Computed values

Calculations on Sn$_2$TaMoO$_6$ [Fm$\bar{3}$m, No. 225] with r2SCAN+U yield a largest atomic moment of 1.63 μB, a magnetisation of 0.00 T and a lead of parallel spins over the best other order of -57 meV per magnetic atom.

With r2SCAN, we obtain for Ba4MgTiNb2O12 [R-3m] a density of 6.17 g/cm³, an energy above competing phases of 2 meV/atom and a cohesive energy of 6.34 eV/atom.

With r2SCAN+rVV10, we obtain for the (10-11) surface of CsScTe2 [R-3m] a surface energy of 0.41 J/m².

With r2SCAN, we obtain for Cu2O [Pn-3m] an electronic permittivity by r2SCAN of 8.42. In experiments on it, the electronic permittivity is 6.46.

With r2SCAN, of the electrons alone, at long wavelengths, we obtain for Sc$_3$Ge$_2$SbTe$_8$ [Cm, No. 8] a birefringence of 0.374 and a refractive index of 4.096.

Calculations on Tl$_2$TeCl$_6$ [Fm$\bar{3}$m, No. 225] with r2SCAN+rVV10 yield a density of 4.97 g/cm³, an energy above competing phases of -45 meV/atom and a cohesive energy of 2.71 eV/atom.

With r2SCAN+rVV10, we obtain for GaAl$_4$As$_5$ [R3m, No. 160] a calculated least direct gap of 1.76 eV.

With r2SCAN, we obtain for NaCu$_3$Re$_6$Te$_3$S$_8$ [R$\bar{3}$c, No. 167] an energy above competing phases of 71 meV/atom.

With r2SCAN+rVV10, we obtain for Ba2BiF2 [I4/mmm] a density of 6.27 g/cm³, an energy above competing phases of 7 meV/atom, a cohesive energy of 4.72 eV/atom and a states at Fermi level of 0.18 per eV per atom.

With r2SCAN, we obtain for Sc$_5$As$_4$Se [Immm, No. 71] a volume of 20.5 Å³ per atom.

Calculations on ScSnSbO$_6$ [P4$_2$nm, No. 102] with r2SCAN yield a volume of 11.9 Å³ per atom.

With r2SCAN, we obtain for Cu5Te4 [P-3m1] a net magnetic moment of 0.00 μB per atom.